compound  symmetry  system  theory  result  observed
Rb3AgO2  Ibam  -  r²SCAN  calculated band gap 1.9 eV  -
DyIrSi₃ (dysprosium iridium silicide)  I4mm  uniaxial strain ∥ [100]: +2%, transverse dimensions constant  PBEsol+SOC  density of states within about 0.2 eV of the Fermi level 1.563 states/eV per atom; largest spin moment on one atom 4.496 μB; largest orbital moment on one atom, in size 2.867 μB  unstrained DyIrSi3 (I4mm): ordered moment = 8.7 μB (for Dy, average moment, incommensurate modulated structure, 161Dy Mossbauer)
intermetallic Li₂In  I4/mmm  -  OFR2  density of states within about 0.2 eV of the Fermi level 0.252 states/eV per atom; mean Fermi velocity 10.16 10⁵ m/s  -
MnP-type tungsten phosphide  Pnma  -  vdW-DF3-opt2  density of states within about 0.2 eV of the Fermi level 0.411 states/eV per atom  -
Mg1 Pb2 S1 Se2  P3m1  -  r²SCAN  electron effective mass 0.27 m_e  -
intermetallic BaCo₂Sn₂  I4/mmm  -  r²SCAN  lowest optical phonon at the zone centre (negative if imaginary) 77.31 cm⁻¹  -
silver aluminum selenide  P3m1  -  CHGNet 0.3.0 (machine-learned potential)  volume 22 Å³/atom  AgAlSe2 (I-42d): volume = 23.83 Å³/atom (diffraction)
TaCu5  P4/mmm  -  PBEsol  resistivity times mean free path, ρλ (along c) 12.39 10⁻¹⁶ Ω m²  -